{"formula": "As (arsenic)", "case": "nanosheet", "xc": "DFT-HSE06", "remark": "doubtful: this k-mesh is coarse for a metal", "electron affinity [eV]": 3.6}
{"formula": "Ta5N6", "sg": "P63/mcm", "case": "+2% biaxial strain in the (0001) plane, other dimensions held", "xc": "PET-MAD-S 1.6 (machine-learned potential)", "E(ε) − E(0) [meV per atom]": 16.70, "mean in-plane stress (negative in compression) [GPa]": 11.50}
{"formula": "Sb2AsPO10", "sg": "C2, monoclinic", "xc": "HSE06@PBE", "computed minimum direct band gap [eV]": 3.828}
{"formula": "rutile magnesium difluoride", "case": "at 2.5 GPa", "xc": "DFT-r2SCAN", "dilatation ΔV/V [%]": -2.132}
{"formula": "MgIr6Ga6", "sg": "P6/mmm, hexagonal", "xc": "DFT-PBEsol", "electronic DOS in a window of about ±0.4 eV centered on the Fermi energy [states/eV per atom]": 0.620}
{"formula": "KBr2Cl", "sg": "P4/mmm, tetragonal", "xc": "DFT-PBEsol", "conduction-band effective mass [mₑ]": 0.27}
{"formula": "TiCrAlC", "sg": "P3m1, trigonal", "xc": "DFT-PBEsol", "electronic DOS in a window of about ±0.4 eV centered on the Fermi energy [states/eV per atom]": 0.616}
{"formula": "CdCl2 (cadmium(II) chloride)", "sg": "P-3m1, trigonal", "measured": "CdCl2 (R-3m): volume = 24.94 Å³/atom (diffraction)", "xc": "PBE+D3(BJ)", "volume [A^3/atom]": 25}
{"formula": "Sr2HfSnSe6", "sg": "P4/mmm, tetragonal", "case": "at 2.5 GPa", "xc": "DFT-PBE", "volume [A^3/atom]": 29}
{"formula": "Sn3P4", "sg": "P6_3/m, hexagonal", "xc": "PET-OMat-S (machine-learned potential)", "volume [A^3/atom]": 30}
{"formula": "MgZnSn2O6", "sg": "R3", "case": "-1.5% biaxial strain in the (0001) plane", "xc": "PBE0@PBE", "computed minimum direct band gap [eV]": 4.790}
{"formula": "NaMgF3", "sg": "Pnma", "case": "+1.5% biaxial strain in the (001) plane", "xc": "DFT-PBEsol", "E(ε) − E(0) [meV per atom]": 2.207, "mean in-plane stress (negative in compression) [GPa]": 2.050}
{"formula": "TiPtPd2Si4", "sg": "Pm, monoclinic", "xc": "PET-OMAD-S (machine-learned potential)", "E_form [eV/atom]": -0.6}
{"formula": "Pb2ZrTiO6", "sg": "Amm2", "xc": "DFT-PBE", "E_form [eV/atom]": -2.4}
{"formula": "LaCeH6", "sg": "R-3m, rhombohedral", "case": "+3% biaxial strain in the (11-20) plane, other dimensions held", "xc": "DFT-PBE", "remark": "doubtful", "electronic DOS in a window of about ±0.2 eV centered on the Fermi energy [states/eV per atom]": 0.896}
{"formula": "CuAgAl2Se4", "sg": "I-4", "xc": "PBE0", "computed energy band gap [eV]": 2.9}
{"formula": "HfTaMoC3", "sg": "C2/m", "xc": "DFT (LDA)", "electronic DOS in a window of about ±0.4 eV centered on the Fermi energy [states/eV per atom]": 0.393}
{"formula": "GeTi2O6", "sg": "C222, orthorhombic", "xc": "DFT-PBEsol", "remark": "doubtful", "harmonic mean of the directional hole effective masses [mₑ]": 2.286}
{"formula": "Al2AsSb", "sg": "P-4m2", "case": "-3% uniaxial strain along [100]", "xc": "DFT (LDA)", "conduction-band effective mass [mₑ]": 0.17}
{"formula": "MgCdAlGa3O8", "sg": "R3m", "xc": "DFT (LDA)", "conduction-band effective mass [mₑ]": 0.26}
{"formula": "L12 Pd3Au", "xc": "DFT-PBEsol", "volume [A^3/atom]": 15}
{"formula": "BaPbTi2O6", "sg": "P4/mmm", "case": "on the lattice of BaPbZr2O6", "xc": "mBJ", "remark": "doubtful", "harmonic mean of the directional hole effective masses [mₑ]": 2.216}
{"formula": "TaNb5", "sg": "P2/m, monoclinic", "case": "on the lattice of TaW5", "xc": "DFT-PBE", "electronic DOS in a window of about ±0.2 eV centered on the Fermi energy [states/eV per atom]": 1.266}
{"formula": "PdMn2", "sg": "P-3m1", "xc": "DFT-PBE", "remark": "not the ground state", "net spin moment [μ_B/atom]": 2.5}